Simulation summary

crystal & space group & case & method & calculated band gap [eV] & measured \\
\hline
ordered Sn$_{0.5}$Si$_{0.5}$C & P6$_{3}$mc, #186 & using the PbSiC$_{2}$ cell parameters & B3LYP & 2.90 & - \\
ZrS & P4/nmm, #129 & (001) biaxial strain, ε = -0.75% & rev-vdW-DF2 & 0.00 & unstrained ZrS (NaCl type, Fm-3m): band gap 0 eV (a metal, no gap) \\
Ba$_{2}$CaSn$_{3}$O$_{9}$ & P$\bar{3}$m1, #164 & - & LDA & 0.71 & - \\
cubic K3Bi & Fm-3m & - & GW (G₀W₀@PBE) & 0.67 & - \\
ordered Sn$_{0.1}$Si$_{0.4}$Ge$_{0.5}$ & Cm, #8 & -1% uniaxial deformation along [001] & r2SCAN & 0.52 & - \\
KAgO$_{2}$ & Cmcm, #63 & - & GLLB-SC & 2.47 & - \\
NaTaSO2 & P4/mmm & -2% biaxial strain in the (110) plane & HSE06@PBE & 2.55 & - \\
In$_{2}$AlP$_{3}$ & P3m1, #156 & +0.8% uniaxial deformation along [0001] & LDA & 0.78 & - \\
ordered GeS$_{0.25}$Se$_{1.75}$ & C2, #5 & - & r2SCAN & 2.05 & - \\
Na6O2BrI & P4/mmm & - & HSE06@PBE & 3.38 & - \\
ordered In$_{0.5}$Al$_{1.5}$O$_{3}$ & Cm, #8 & (001) biaxial strain, ε = +1% & mBJ & 4.86 & - \\
cubic BaZrO$_{3}$ & Pm$\bar{3}$m, #221 & +1.6% uniaxial deformation along [111] & PBEsol & 3.10 & unstrained BaZrO3 (cubic perovskite, Pm-3m): band gap 5.33 eV \\
InGa$_{5}$N$_{6}$ & P31m, #157 & (10$\bar{1}$0) biaxial strain, ε = +2% & PBEsol & 1.06 & - \\
AgLiTa$_{2}$O$_{6}$ & Cmmm, #65 & P = 4 GPa & PBE & 1.54 & - \\
ordered GaTe$_{0.5}$Se$_{0.5}$ & R3m, #160 & (0001) biaxial strain, ε = -0.75% & r2SCAN+D3(BJ) & 0.98 & GaTe0.5Se0.5 (alloy, monoclinic, C2/m): band gap 1.8 eV (nanostructure, photoluminescence) \\
ordered In$_{0.5}$Al$_{0.5}$N & I$\bar{4}$2d, #122 & (001) biaxial strain, ε = +2.4% & LDA (VWN) & 1.22 & In0.5Al0.5N (alloy, wurtzite, P63mc): optical gap 2.56 eV (film, sputtered on sapphire, degenerate n-type 10^20-10^21 cm-3, Burstein-Moss shifted) \\
SnPtS$_{4}$ & P2/m, #10 & - & LDA & 0.58 & - \\
LaSnAlTiO6 & F-43m & -1.2% uniaxial strain along [001] & HSE06 & 2.97 & - \\
AgS$_{3}$ & Im$\bar{3}$m, #229 & - & PBE & 0.00 & - \\
PtCu$_{2}$Al$_{3}$ & P4/mmm, #123 & - & PBEsol & 0.00 & - \\
CsAgO & I4/mmm, #139 & - & r2SCAN & 1.83 & - \\
T2-MgAl2C2 & P-3m1 & -1.6% biaxial strain in the (11-20) plane & LDA & 1.62 & - \\
Hf$_{2}$MoWFe$_{8}$ & P3m1, #156 & - & r2SCAN & 0.00 & - \\
pyrochlore Y$_{2}$Ge$_{2}$O$_{7}$ & Fd$\bar{3}$m, #227 & +2.4% uniaxial deformation along [111] & HSE06@PBE & 4.89 & - \\